PBEsol run on MgV₂O₆ (magnesium metavanadate) in C2/m, monoclinic, (001)-plane biaxial strain: -1.6% (remark: doubtful: this method may have relaxed the cell to another structure than the given one; without LO-TO splitting) finished: highest optical phonon frequency at Γ = 1003 cm^-1 [measured: unstrained MgV2O6 (C2/m): highest zone-centre phonon = 925 cm⁻¹ (powder, Raman)]
HSE06 run on BaMn₂PAs in I4mm, tetragonal (remark: doubtful: it relaxed to a cell whose proportions differ from the given one's by over 8%) finished: volume = 24 Å^3/atom
HSE06 run on Ag-Ni-Ga compound AgNi₂Ga in P4/mmm, tetragonal finished: lowest Γ-point phonon frequency excluding acoustic modes (imaginary reported as negative) = 103.9 cm^-1
LDA run on Al₂B₃N₅ in I4̄m2, tetragonal, pressurized to 8 GPa finished: volume = 7 Å^3/atom
vdW-DF-C09 run on ZrPdP in P-62m finished: volume = 16 Å^3/atom
PET-OMat-S (machine-learned potential) run on GaSb2BP4 in Pm finished: lowest Γ-point phonon frequency excluding acoustic modes (imaginary reported as negative) = 57.26 cm^-1
r²SCAN+D3(BJ) run on CdZn3Te4 in P-4m2, +1.6% biaxial strain in the (001) plane finished: calculated electronic band gap = 1.5 eV
PBEsol run on ordered Hf₀.₇₅Ti₀.₂₅C in Pmmm, orthorhombic finished: DOS near E_F (about ±0.2 eV) = 0.140 states/eV per atom, Hill shear modulus = 187.1 GPa, Hill Young's modulus E_H = 450.9 GPa, VRH Poisson's ratio = 0.205, longitudinal wave velocity of the polycrystalline aggregate = 6.704 km/s, polycrystalline transverse sound velocity = 4.085 km/s